Calculated properties

Crystal	Space group	lab value	Theory	Remark	Computed smallest direct gap [eV]
β-GaS	P63/mmc	smallest direct gap = 2.92 eV (modulated reflectance at room temperature)	HSE06@PBE	-	2.449
Bi2In2As3Br3	Cm	-	PBE+D3(BJ)	doubtful: the gap is so narrow that the bands may be crossed or inverted	0.471
vacancy-ordered double perovskite rubidium hexachloropalladate	-	-	HSE06	-	2.345
antimony phosphate (SbPO4)	P21/m	-	PBE+D3(BJ)	-	4.312